DFT results

Measurements on Pt (Fm-3m) find a volume of 15.08 Å³/atom (diffraction). When Pt (I4/mmm) is calculated with hybrid DFT (HSE06), the volume is 15.3 Å³ per atom.
When AlCoB (P4/nmm) is calculated with MS-PBEl, the density of states within about 0.2 eV of the Fermi level is 0.353 states/eV per atom.
When ordered Ca$_2$Pd$_2$Zn$_{0.5}$Hg$_{0.5}$ (C2/m) is calculated with PET-OMat-S (machine-learned potential) (remark: without LO-TO splitting), the highest zone-center phonon frequency is 205 cm⁻¹.
When ordered Cd$_{0.5}$Hg$_{0.5}$Se (R3m) is calculated with DFT-PBEsol (remark: without LO-TO splitting), the highest zone-center phonon frequency is 185 cm⁻¹.
When La$_2$Ag$_3$AuSi$_4$ (C222) is calculated with DFT-PBEsol, the density of states within about 0.2 eV of the Fermi level is 0.250 states/eV per atom.
We ran hybrid DFT (HSE06) on ZnVF6 (P312) (on the lattice of ZnNbF6) and found that its calculated band gap is 2.99 eV.
We ran hybrid DFT (HSE06) on CdTiTa (P4/nmm) (remark: doubtful: it includes the strain energy of another functional's geometry) and found that its formation energy is -0.03 eV per atom.
When Y2C3N6 (C2/m) (-1.5% biaxial strain in the (001) plane) is calculated with hybrid DFT (HSE06), the lowest optical phonon at the zone centre (negative if imaginary) is 113.7 cm⁻¹.
When TaTiMo$_{10}$ (C2/m) is calculated with DFT (r2SCAN), the volume is 15.8 Å³ per atom.
When LaHfRh2 (P4/mmm) is calculated with r2SCAN+SOC, the calculated band gap is 0.00 eV.
We ran DFT-PBEsol on ordered HfSi$_{0.5}$Ge$_{0.5}$O$_4$ (I$\bar{4}$m2) and found that its calculated band gap is 4.82 eV.
We ran PET-OMat-S (machine-learned potential) on scheelite-type BaWO$_4$ and found that its volume is 17.7 Å³ per atom.
We ran hybrid DFT (HSE06) on ordered In$_{1.5}$Al$_{0.5}$O$_3$ (R$\bar{3}$) and found that its volume is 11.8 Å³ per atom.
We ran r2SCAN+D3(BJ) on ZnHfO$_3$ (R3c) and found that its lowest optical phonon at the zone centre (negative if imaginary) is 86.27 cm⁻¹, its mean electronic relative permittivity is 4.378, its long-wavelength refractive index (mean over directions) is 2.092 and its birefringence (extraordinary less ordinary index) is -0.032.
We ran r2SCAN+rVV10 on NiAlGa (Amm2) and found that its formation energy is -0.37 eV per atom.
We ran DFT-PBEsol on ScNi$_3$B$_2$ (P6/mmm) and found that its calculated band gap is 0.00 eV.